[LDA] As1 Ca2 Cs1 Rb1 Sb1 (space group P4mm) (remark: doubtful: it includes the strain energy of another functional's geometry): enthalpy of formation = -0.87 eV atom⁻¹
[r2SCAN] Li4CuNBrCl (space group Imm2), +1% biaxial strain in the (010) plane: static k value = 9.0
[PBEsol] Ag1 Cu2 Ga1 (space group P4/mmm) (remark: doubtful: differences from other cells or methods may come from unequal k-meshes, smearings or other settings; without LO-TO splitting): highest optical phonon frequency at Γ = 214 cm⁻¹
[PET-OMAD-S (machine-learned potential)] Cd1 Mg1 Se1 Te1 (space group I2₁2₁2₁): isotropic shear modulus μ (Hill approximation) = 12.26 GPa, aggregate Young's modulus Y (VRH) = 33.50 GPa, Poisson's ratio (Hill) = 0.366, vL (polycrystal) = 3.517 km/s, shear sound speed (polycrystalline) = 1.615 km/s, Debye characteristic temperature from elastic data = 173.7 K
[r2SCAN] Se3 Ti2 (space group R-3c), (0001)-plane biaxial strain: +1%, cell clamped out of plane: average nearest-neighbour interatomic distance = 2.552 angstrom, minimum first-shell coordination distance d_min of Ti = 2.552 angstrom, longest Ti bond length in the first coordination shell = 2.782 angstrom
[r2SCAN] TiNbO4 (space group I-4m2): DOS near EF (about ±0.4 eV) = 0.438 states/eV per atom, spin polarization ratio near the Fermi energy = 65.66 %, max. atomic spin moment ms = 0.442 μB
[SCAN] Cu3N (space group Pm-3m): theoretical lowest direct bandgap = 0.835 eV [lab value: Cu3N (Pm-3m): smallest direct gap 2.15 eV (film, direct, activated reactive evaporation)]
[PBEsol] Ag2 Cs2 Hf1 S3 Se1 (space group P1): shear sound speed (polycrystalline) = 1.651 km/s, Debye characteristic temperature from elastic data = 178.9 K
[HSE06] Al3 B2 Sb5 (space group R3m) (remark: doubtful: it includes the strain energy of another functional's geometry): enthalpy of formation = 0.16 eV atom⁻¹
[HSE06] Ag1 Cu1 Mg1 Sn1 Te4 (space group I-4): V/N = 31.8 A^3/atom
[PBEsol] Cr1 O3 Y1 (space group R-3c) (remark: not the ground state): max. atomic spin moment ms = 2.283 μB [lab value: Cr1 O3 Y1 (orthorhombic perovskite, Pnma): ordered moment 2.45 μB (for Cr, 12 K, neutron powder diffraction)]
[r2SCAN+rVV10] Co1 Fe1 Zr4 (space group I422): DOS near EF (about ±0.4 eV) = 0.946 states/eV per atom
[SevenNet-l3i5 (machine-learned potential)] Ag1 Cu3 Rh2 (space group P4/mmm) (remark: doubtful: it relaxed to a cell whose proportions differ from the given one's by over 8%; without LO-TO splitting): highest optical phonon frequency at Γ = 239 cm⁻¹
[PBEsol] K2 N4 Ti1 W1 (space group I-4): bulk modulus B = 59 GPa
[r2SCAN+D3(BJ)] Mo1 Nb1 S2 Se2 (space group P-6m2) (remark: without LO-TO splitting): highest optical phonon frequency at Γ = 401 cm⁻¹
[HSE03] P1 Sc4 Se3 (space group Pm-3m), biaxially strained by -1% in the (111) plane: elastic strain energy = 1.777 meV atom⁻¹, half-trace of the in-plane stress tensor (compression negative) = -1.440 GPa
[r2SCAN] NaAlSnTe4 (space group I-4): average electronic part of the relative permittivity = 6.424, n∞ (orientational average) = 2.535
[r2SCAN] Ge2 Pd1 Ta1 (space group P4/nmm): theoretical electronic band gap = 0.00 eV
[DD-RSH-CAM] F6 Mg1 Zn2 (space group P-31m), at p = 4 GPa: theoretical electronic band gap = 11.82 eV
[PBEsol] Hg4 Mg1 Se1 Te5 Zn1 (space group Cm): isotropic shear modulus μ (Hill approximation) = 14.81 GPa, aggregate Young's modulus Y (VRH) = 39.86 GPa, highest Gamma-point phonon wavenumber of the calculated cell = 254.8 cm⁻¹, mixing enthalpy with respect to Cm Hg₄Zn₂SeTe₅ and Cm Hg₄Mg₂SeTe₅ = -10.28 meV atom⁻¹, Poisson's ratio (Hill) = 0.345, vL (polycrystal) = 3.005 km/s
[PBEsol] Br3 Cl3 Li5 Na1 (space group P1): shear sound speed (polycrystalline) = 1.534 km/s, Debye characteristic temperature from elastic data = 179.7 K
[optB88-vdW] Nb1 Ru2 Ta2 W1 (space group Cmmm), uniaxial strain ∥ [001]: -3%: DOS near EF (about ±0.2 eV) = 0.704 states/eV per atom
[PBEsol+DMFT] Ni2 Sb1 Zn1 (space group Fm-3m): largest local d moment surviving at long times in the paramagnet = 0.025 μB, largest instantaneous d-shell magnetic moment = 0.891 μB, QP mass enhancement = 1.190
[SevenNet-l3i5 (machine-learned potential)] Ba4 Cl1 Sb1 Te2 (space group I4/mmm): V/N = 42.5 A^3/atom
[MS0] Al3 In1 N2 P2 (space group P3m1): V/N = 16.6 A^3/atom
[PET-MAD-S 1.6 (machine-learned potential)] CuAlSe2 (space group P42/m): V/N = 26.0 A^3/atom [lab value: CuAlSe2 (I-42d): volume 21.54 Å³/atom (diffraction)]
[SevenNet-l3i5 (machine-learned potential)] Ni2CuAl4 (space group I4/mmm): enthalpy of formation = -0.45 eV atom⁻¹
[HSE06] Cl1 I1 Mg1 O2 Pb1 Sr1 (space group Cm): minimum optical phonon frequency ω_min at the Γ point (imaginary modes negative) = 50.94 cm⁻¹
[PBEsol] Cd1 O7 Zn6 (space group R3m): enthalpy of formation = -1.38 eV atom⁻¹
[r2SCAN] NaLi2AgI4 (space group I-42m), -4.5% uniaxial strain along [110]: elastic strain energy = 2.716 meV atom⁻¹, σ (uniaxial, tension positive) = -0.554 GPa
[r2SCAN0] Te1 Zn1 (space group R3m): theoretical lowest direct bandgap = 3.248 eV [lab value: Te1 Zn1 (F-43m): band gap 2.26 eV (bulk)]
[PET-OMat-S (machine-learned potential)] Al4 As1 P2 Sb1 (space group R3m), at p = 2 GPa: V/N = 23.0 A^3/atom